With SCAN, we obtain for HfGeO4 [P2_1/c] a hole eff. mass (directional harmonic avg.) of 1.818 m0. Calculations on the neutral point defect S_Au (site 1 of 2) in Au2SnS3 [Cc] (36-atom cell) with DFT-HSE06 yield a theoretical energy gap between occupied and unoccupied states of 0.946 eV, a total magnetization of the cell of 1 μ_B and a largest on-site spin moment of 0.224 μ_B. Calculations on a sheet of Sb2SeTe2 [R3m] (2 layers) with LDA (VWN) yield a theoretical minimum vertical band gap of 0.381 eV. Measurements on bulk Sb2SeTe2 (alloy, R-3m) find a band gap of 0.38 eV (4.2 K, infrared transmission). With MACE-MPA-0 (machine-learned potential), we obtain for ordered Al0.5In0.5N [P-4m2] a K_0 of 156 GPa. With PBE0@PBE, we obtain for a (110)-oriented surface of zincblende GaP (11.7 Å film) a CBM depth below vacuum of 3.6 eV. When it is measured, the electron affinity is 3.45 eV (single crystal, (110) face, cleaved surface, approximate preliminary value, photoemission). With DFT-r2SCAN, we obtain for a (001)-oriented surface of rocksalt ZrC [Fm-3m] (9.4 Å film) (remark: doubtful: it includes the strain energy of another functional's geometry) a specific surface energy of 1.7 J/m^2. In the lab, ZrC (Fm-3m) shows a mean surface energy of 0.9 J/m². With DFT (LDA), we obtain for BiCuSeO [P4/nmm] a unit-cell parameter a of 3.865 angstrom and a lattice parameter c of 8.824 angstrom. Measurements on it find a = 3.922, c = 8.916 Å (ZrCuSiAs-type tetragonal, ceramic, 300 K, XRD Rietveld refinement). Calculations on a (0001)-oriented surface of 4H-Ag [P6_3/mmc] (4.7 Å film) with DFT-PBEsol yield a mean nearest-neighbor separation of 2.870 angstrom, a geometric slab thickness excluding atomic radii of 2.360 angstrom and a shortest interatomic distance of 2.870 angstrom. Calculations on Ru2CoSn [Fm-3m] with WC yield a net magnetic moment μ of 0.7 μB per atom. With DFT-PBE, we obtain for a (0001)-oriented surface of GaAlO3 [R-3] (8.8 Å film) a CBM depth below vacuum of 2.8 eV. Calculations on the (001) surface of B19 TiPt [Pmma] (19.3 Å film) with MACE-MPA-0 (machine-learned potential) yield a specific surface energy of 1.7 J/m^2. With DFT (LDA), we obtain for a sheet of InTaS2Se2 [Pm] (2 layers) (remark: doubtful) an E_vac − E_VBM of 5.8 eV. Calculations on a (10-10)-oriented surface of CoNi2Al3 [P-3m1] (10.5 Å film) with PET-MAD-S 1.6 (machine-learned potential) yield a specific surface energy of 2.2 J/m^2. Calculations on the neutral point defect v_Pb (next to 10 Pb and 2 Sb) in Pb5Sb [R32] (24-atom cell) with DFT-PBEsol yield a near-Fermi-level density of states (DOS, window half-width ≈ 0.4 eV) of 0.552 states/eV per atom. Calculations on a neutral C vacancy (next to 2 Nb and 3 Ta) in TaNbC2 [P-6m2] (32-atom cell) with DFT-r2SCAN yield an average outward displacement of the defect's nearest neighbors of -0.009 angstrom and a maximum host-atom displacement Δr_max of 0.097 angstrom. With rigid-ion Morse (force field), we obtain for a (010)-oriented surface of TiSiO4 [Cmmm] (6.3 Å film) a specific surface energy of 1.5 J/m^2.